First-principles data

PET-OMat-S (machine-learned potential) run on Mg3ZnSe4 (space group R-3m), neutral antisite Mg on the Zn sublattice (Mg_Zn), 32-atom cell, from the pure elements finished: E_form = -1.73 eV
PBE run on AgPS3 (space group C2/m), (110) surface, 5.7 Å film finished: mean nearest-neighbour distance = 2.119 Å, vertical distance between the film's topmost and bottommost nuclei = 3.428 Å, closest atom–atom distance = 1.992 Å
MACE-MPA-0 (machine-learned potential) run on In3Al2P2As3 (space group Cm), neutral antisite Al on the In sublattice (Al_In) (next to 4 As), 30-atom cell, from the pure elements finished: E_form = -0.66 eV
PBEsol+D3(BJ) run on PAsO4 (space group Pnma), atomically thin sheet, 2 layers (remark: doubtful) finished: electron band mass = 1.80 m0
PBEsol run on Bi5SbSe9, sheet finished: heat of formation = -0.34 eV/atom
PBEsol run on (110)-oriented AgSe surface (space group F-43m), 10.3 Å film finished: density of states N(E) averaged over approximately EF ± 0.2 eV = 0.870 states/eV per atom
PBE+D3(BJ) run on InGa2As3 (space group Cmc21), (110) surface, 12.0 Å film (remark: doubtful: it includes the strain energy of another functional's geometry) finished: surface energy σ = 0.65 J/m^2
PBE0@PBE run on monoclinic KO3Cl finished: calculated band-gap energy = 8.00 eV; vs experiment: band gap = 8.0 eV (reflection and photoemission yield spectra)